AuCu3-type YSn3: theory against experiment

Formation energy. Calculations give -0.446 eV/atom with PET-OMat-S (machine-learned potential), -0.519 eV/atom with PET-OMAD-S (machine-learned potential), -0.378 eV/atom with revPBE, -0.399 eV/atom with DFT (r2SCAN), -0.467 eV/atom with DFT (LDA), -0.432 eV/atom with DFT-PBE, -0.456 eV/atom with r2SCAN+rVV10, -0.447 eV/atom with optB88-vdW and -0.522 eV/atom with DFT-PBEsol. In the lab it is -209.2 kJ/mol, or -0.5421 eV/atom (formation enthalpy, calorimetry).

Lattice constant a. Calculations give 4.697 Å with DFT (r2SCAN), 4.645 Å with DFT-PBEsol and 4.724 Å with DFT-PBE. In the lab it is 4.667 Å (experimental value quoted from Kawashima et al.).

Debye temperature. Calculations give 128.4 K with PET-OMAD-S (machine-learned potential), 134.3 K with PET-MAD-S 1.6 (machine-learned potential), 168.4 K with PET-OMat-S (machine-learned potential), 179.9 K with DFT (r2SCAN), 171.4 K with DFT-PBE, 197.3 K with DFT (LDA), 170 K with optB88-vdW, 194.3 K with DFT-PBEsol and 181 K with MACE-MPA-0 (machine-learned potential). Experiment gives 210 K (calorimetric).